First-principles data

Crystal; Space group; Case; Theory; Remark; Volume [Å³ per atom]; experiment
TaPd₆Zn; P4/mmm; P = 6 GPa; HSE12s; -; 14.4; -
CaGdSeS; P4mm; -; HSE; not the ground state; 23.7; -
Zr2PdCu; P4/mmm; -; PET-OMAD-S (machine-learned potential); -; 17.4; -
Y₈P₄TeSe₃; Imm2; P = 1 GPa; PET-OMat-S (machine-learned potential); -; 24.0; -
Sr2UCu2S5; C2/m; +3% uniaxial strain along [001]; GGA-PBEsol; -; 21.0; -
Mo₄TaN₄; I4/m; -; r2SCAN+SOC; -; 10.8; -
Ti₄GeN₂; Cmcm; under uniaxial strain of +3% in the [100] direction; PET-OMat-S (machine-learned potential); -; 12.6; -
Mn₁₃Fe₃; Amm2; (100)-plane biaxial strain: +1.2%; SevenNet-0 (machine-learned potential); -; 10.8; -
Ti₄Ru₂NiAl₉; P4mm; under uniaxial strain of +3% in the [001] direction; GGA-PBEsol; -; 14.7; -
Zr₄Ti₃Al₅V₄; I4mm; -; GGA-PBEsol; -; 16.7; -
InGa₅Te₃Se₃; Cm; (001)-plane biaxial strain: -0.5%; r2SCAN+D3(BJ); -; 28.4; -
Cu₂GeSSe₂; Cmc2₁; -; r²SCAN; -; 20.4; -
C4H5F2NO2; P21/c; at 3 GPa; MACE-MPA-0+D3(BJ) (machine-learned potential); -; 8.5; C4H5F2NO2 (P21/c) at ambient pressure: volume 9.49 Å³/atom (293 K, diffraction)
TiSnS₂Te₂; P-3m1; -; LDA; doubtful: it relaxed to a cell whose proportions differ from the given one's by over 8%; 22.6; -
Fe7Ni; Pmmm; -0.75% biaxial strain in the (001) plane; r²SCAN; -; 11.5; -
CaPdO₃; P6₃mc; -; r²SCAN; -; 13.4; -
MnCo₂Ni; P4/mmm; -; r2SCAN+rVV10; "not the ground state; doubtful"; 10.1; -
BiPO₄ (bismuth phosphate); I4₁/a; -; GGA-PBEsol; -; 11.7; BiPO4 (P21/m): volume 13.44 Å³/atom (diffraction)
In₄AsPSb₂; I-4; -; GGA-PBEsol; -; 30.5; -
Co₂Pt₃Ni₃; Cm; -; EAM (force field); -; 12.4; -
HfZr₃STe₇; P3m1; P = 6 GPa; r2SCAN+D3(BJ); -; 25.8; -
Ir₃Pt₂Al₅; P4/mmm; -; OFR2; -; 13.8; -
CrB3; R-3m; -; PET-OMat-S (machine-learned potential); -; 7.5; -
AlGa3P2As2; R3m; -; MACE-MPA-0 (machine-learned potential); -; 22.1; -
La₂Cu₄P₃; I-4m2; -; HISS+SOC; -; 18.2; -
SrNbB₄; P6/mmm; -; TM; -; 11.0; -
In₂Ga₅PSb₆; R3m; P = 1.5 GPa; optPBE-vdW; -; 29.9; -
CsInZnSe2; Cmme; -; r²SCAN; -; 34.0; -
Au₂CuIn; P4/mmm; -; GGA-PBEsol; -; 16.7; -
IrO3; R-3c; -; r²SCAN; -; 10.7; -
Pt5Pd3; R-3m; -; BEEF-vdW; -; 15.8; -
Ag₃Ge; P6₃/mmc; -; PET-OMat-S (machine-learned potential); -; 18.0; -